{"formula": "trigonal PdNiBi2", "sg": "P-3m1", "xc": "MACE-MPA-0 (machine-learned potential)", "volume [A^3/atom]": 21}
{"formula": "tetragonal Fe5Rh2Pd3", "sg": "P4/mmm", "xc": "PET-OMat-S (machine-learned potential)", "volume [A^3/atom]": 14}
{"formula": "FeSi-type RuSi", "sg": "P213", "xc": "DFT-PBE", "volume [A^3/atom]": 13}
{"formula": "trigonal ordered Si0.75Ge0.25O2", "sg": "P3", "xc": "MACE-MPA-0+D3(BJ) (machine-learned potential)", "volume [A^3/atom]": 16}
{"formula": "tetragonal CdTeMoO6", "sg": "P-421m", "xc": "r²SCAN+rVV10", "volume [A^3/atom]": 14, "measured": "volume = 14.07 Å³/atom (293 K, diffraction)"}
{"formula": "In2GaAlO6", "sg": "R3", "xc": "DFT-PBE", "volume [A^3/atom]": 11}
{"formula": "rhombohedral Si2CGe", "sg": "R3m", "xc": "MACE-MPA-0 (machine-learned potential)", "volume [A^3/atom]": 15}
{"formula": "MgInAl10", "sg": "C2/m", "xc": "MACE-MPA-0 (machine-learned potential)", "volume [A^3/atom]": 18}
{"formula": "tetragonal KLaTi2O6", "sg": "I-42m", "xc": "MACE-MPA-0 (machine-learned potential)", "volume [A^3/atom]": 12}
{"formula": "spinel MgRh2O4", "xc": "MACE-MPA-0 (machine-learned potential)", "volume [A^3/atom]": 12, "measured": "volume = 11.08 Å³/atom (diffraction)"}
{"formula": "cubic CoAg3", "sg": "Pm-3m", "xc": "EAM (force field)", "volume [A^3/atom]": 16}
{"formula": "rhombohedral ordered In0.5Ga0.5Te", "sg": "R-3m", "xc": "DFT (LDA)", "volume [A^3/atom]": 26}
{"formula": "K4BePAs", "sg": "R3m", "xc": "PET-MAD-S 1.6 (machine-learned potential)", "volume [A^3/atom]": 33}
{"formula": "orthorhombic HfZrGa", "sg": "Ima2", "xc": "DFT-r2SCAN", "volume [A^3/atom]": 20}
{"formula": "tetragonal BaPbSr2Hf4O12", "sg": "P4/mmm", "xc": "SevenNet-l3i5+D3(BJ) (machine-learned potential)", "volume [A^3/atom]": 14}
{"formula": "orthorhombic BaSrHfZrO6", "sg": "Pmmm", "xc": "DFT-PBEsol", "volume [A^3/atom]": 14}